DFT results

* Sb2SeTe2 in R3m, -1.6% biaxial strain in the (0001) plane: PBE+D4 cell volume per atom 29.5 Å3/atom [experiment: unstrained Sb2SeTe2 (R-3m): volume 30.32 Å³/atom (302 K, diffraction)]
* CuZr in Pm-3m, no. 221: MEAM (force field) cell volume per atom 17.3 Å3/atom
* NiPd in R-3m: EAM (force field) cell volume per atom 13.2 Å3/atom
* SnGe9 in Imm2, no. 44: GGA-PBE cell volume per atom 25.2 Å3/atom
* Y2Zn2MnO7 in P-421m, no. 113: PBE+U cell volume per atom 13.0 Å3/atom
* Si3C in P3m1, no. 156: vdW-DF-C09 cell volume per atom 14.8 Å3/atom
* Na2NbBiO6 in R-3: GGA-PBE cell volume per atom 13.1 Å3/atom
* LuLaSn6 in P4/mmm, no. 123: r²SCAN cell volume per atom 26.4 Å3/atom
* TiMoAl2 in P4/mmm, no. 123: r2SCAN+rVV10 cell volume per atom 15.5 Å3/atom
* InGa4Sb5 in R3m, no. 160: PET-OMat-S (machine-learned potential) cell volume per atom 31.3 Å3/atom
* Cd2Mn3O8 in C2/m: CHGNet 0.3.0 (machine-learned potential) cell volume per atom 11.9 Å3/atom [experiment: volume 11.22 Å³/atom (diffraction)]
* CsRbCl8 in Pc, no. 7: GGA-PBE cell volume per atom 34.1 Å3/atom
* ScYLu2O6 in R32, no. 155: PET-OMat-S (machine-learned potential) cell volume per atom 13.7 Å3/atom
* YScGaN3 in Imm2, no. 44, -3% equibiaxial strain in (001): MACE-MPA-0+D3(BJ) (machine-learned potential) cell volume per atom 11.3 Å3/atom
* YSc2AlN4 in C2/m, no. 12: GGA-PBEsol cell volume per atom 11.4 Å3/atom
* Sb2AlP2As in I-4m2, no. 119: GGA-PBE cell volume per atom 27.3 Å3/atom